When VGe$_{2}$ (I4/mmm, #139) is calculated with SCAN, the density of states within about 0.2 eV of the Fermi level is 0.415 states/eV per atom and the mean Fermi velocity is 5.116 10⁵ m/s.
We ran HSE on CrFCl$_{2}$ (Immm, #71) and found that its hole mass (harmonic mean over directions) is 1.780 m_e and its largest spin moment on one atom is 2.922 μB.
When GeBiTe3 (R-3) is calculated with v2-sregTM, the hole mass (harmonic mean over directions) is 0.271 m_e.
When Pd$_{6}$AuCu$_{2}$Sn$_{3}$ (Pmmm, #47) is calculated with GGA-PBEsol, the volume is 16 Å³/atom.
When CdGeO$_{3}$ (R$\bar{3}$c, #167) (20 GPa) is calculated with GGA-PBEsol, the mean electron mass is 0.22 m_e.
We ran GGA-PBEsol on La2Ni4CuSi3 (P-4m2) (-1% biaxial strain in the (110) plane) and found that its density of states within about 0.2 eV of the Fermi level is 0.685 states/eV per atom, its energy relative to the unstrained cell is 0.794 meV/atom and its mean in-plane stress, positive in tension is -1.019 GPa.
When C2H8ClN5O (P-1) (-3% uniaxial strain along [001]) is calculated with DFT-LDA, the hole mass (harmonic mean over directions) is 3.952 m_e.
We ran rMGGAC on FeV2InN (P4/mmm) and found that its density of states within about 0.2 eV of the Fermi level is 0.730 states/eV per atom, its spin polarisation near the Fermi level is -36.52 % and its largest spin moment on one atom is 2.564 μB.
We ran vdW-DF-C09 on TiNi$_{6}$Al (Pmm2, #25) (lattice fixed to that of TiCu$_{6}$Al) and found that its theoretical band gap is 0.0 eV.
We ran r²SCAN on Pt$_{4}$Cd$_{3}$Al (I4/mmm, #139) (remark: doubtful) and found that its lattice constant c is 15.05 Å.
We ran rev-vdW-DF2 on AsFI2 (Cm) (remark: doubtful) and found that its hole mass (harmonic mean over directions) is 0.474 m_e.
We ran optB88-vdW on NbW$_{3}$Se$_{5}$Te$_{3}$ (P3m1, #156) (+3% uniaxial strain parallel to [0001]) and found that its density of states within about 0.4 eV of the Fermi level is 0.274 states/eV per atom.
When BeHgSiSe$_{4}$ (I$\bar{4}$, #82) (lattice fixed to that of BeHgGeSe$_{4}$) is calculated with PET-OMAD-S (machine-learned potential), the shear modulus (Hill average) is 24.20 GPa, the Young's modulus (Hill average) is 60.04 GPa, the elastic constant C11 is 58.46 GPa, the elastic constant C12 is 25.20 GPa, the elastic constant C13 is 29.80 GPa and the elastic constant C33 is 61.09 GPa.
We ran r²SCAN on NaTiHfTe$_{4}$ (Cm, #8) and found that its theoretical band gap is 0.0 eV.
When CaPt$_{6}$B$_{2}$ (P6/mmm, #191) is calculated with rMS-RPBEl, the volume is 16 Å³/atom.
When Ba2SrSn3O9 (Cmmm) is calculated with rigid-ion Morse (force field), the lowest optical phonon at the zone centre (negative if imaginary) is 87.28 cm⁻¹.
We ran HSE06@PBE on BaAl2ZrO6 (P4/mmm) (at 5 GPa) and found that its theoretical band gap is 3.6 eV.
When Co$_{4}$Ni$_{2}$Pd$_{3}$ (Immm, #71) (lattice fixed to that of Ir$_{4}$Ni$_{2}$Pd$_{3}$) is calculated with GGA-PBEsol, the density of states within about 0.2 eV of the Fermi level is 1.001 states/eV per atom, the spin polarisation near the Fermi level is -68.76 % and the largest spin moment on one atom is 1.949 μB.
We ran optPBE-vdW on BaCrF$_{6}$ (Fm$\bar{3}$m, #225) (↑↑↓) and found that its density of states within about 0.4 eV of the Fermi level is 0.524 states/eV per atom, its spin polarisation near the Fermi level is 33.21 % and its largest spin moment on one atom is 1.908 μB.
We ran HISS on PtCo$_{3}$Pd (Imm2, #44) and found that its density of states within about 0.2 eV of the Fermi level is 0.299 states/eV per atom, its spin polarisation near the Fermi level is -32.45 % and its largest spin moment on one atom is 2.400 μB.
We ran N12 on SrPdCu$_{4}$ (P$\bar{6}$m2, #187) (+0.75% equibiaxial strain in (0001)) and found that its energy relative to the unstrained cell is 0.699 meV/atom and its mean in-plane stress, positive in tension is 1.065 GPa.
We ran vdW-DF-cx on LaIr$_{2}$In$_{9}$ (P6/mmm, #191) (remark: doubtful: it includes the strain energy of another functional's geometry) and found that its energy of formation is -0.1 eV/atom.
We ran DFT-LDA on Mg$_{2}$PdAl (P4/mmm, #123) (-3.6% uniaxial strain parallel to [100]) and found that its density of states within about 0.2 eV of the Fermi level is 0.337 states/eV per atom, its mean Fermi velocity is 9.276 10⁵ m/s, its energy relative to the unstrained cell is 2.467 meV/atom and its uniaxial stress, positive in tension is -1.102 GPa.
When HgZn$_{6}$Se$_{7}$ (R3m, #160) is calculated with TASK, the mean electron mass is 0.16 m_e.
We ran DFT-LDA on Cu2ZnSiSe4 (Pmn21) and found that its onset of strong absorption (10 per μm) is 2.154 eV, its reflectance at 589 nm is 32.25 %, its refractive index at 589 nm is 3.574, its extinction coefficient at 589 nm is 0.424, its refractive index at 193 nm is 1.917 and its extinction coefficient at 193 nm is 2.062.
When Sr$_{3}$NiPtO$_{6}$ (R$\bar{3}$c, #167) is calculated with GGA-PBEsol, the density is 6.997 g/cm³, the mean distance to the nearest neighbour is 2.143 Å, the lattice constant a is 9.478 Å, the lattice constant c is 11.21 Å and the mean distance from the Ni site to its 4 nearest neighbours is 2.166 Å. When it is measured, a = 9.589, c = 11.2 Å (K4CdCl6-type, hexagonal setting, 300 K, powder X-ray diffraction).
We ran r²SCAN on MoAu$_{5}$ (Cmmm, #65) (remark: not the ground state) and found that its density of states within about 0.2 eV of the Fermi level is 0.488 states/eV per atom, its spin polarisation near the Fermi level is 7.68 %, its shear modulus (Hill average) is 28.12 GPa, its Young's modulus (Hill average) is 79.29 GPa, its largest spin moment on one atom is 2.560 μB and its Poisson's ratio (Hill average) is 0.410.
We ran r²SCAN on NaLaTl$_{2}$I$_{6}$ (R3, #146) and found that its volume is 46 Å³/atom.
We ran HSE on ordered PbS$_{0.25}$Se$_{0.5}$Te$_{0.25}$ (F222, #22) (-1.5% equibiaxial strain in (110)) and found that its volume is 30 Å³/atom.
We ran rev-vdW-DF2 on N (P6$_{3}$/mmc, #194) (remark: doubtful) and found that its hole mass (harmonic mean over directions) is 3.337 m_e.
We ran r²SCAN on LiBaSrO$_{6}$At (F$\bar{4}$3m, #216) and found that its hole mass (harmonic mean over directions) is 1.318 m_e.
When NiFe (Pm$\bar{3}$m, #221) is calculated with WC, the density of states within about 0.2 eV of the Fermi level is 1.572 states/eV per atom, the mean Fermi velocity is 2.643 10⁵ m/s, the spin polarisation near the Fermi level is -78.07 % and the largest spin moment on one atom is 2.727 μB. In the lab, Fe0.5Ni0.5 (alloy, Fm-3m) shows an ordered moment of 2.6 μB (for Fe, neutron diffraction and magnetometry).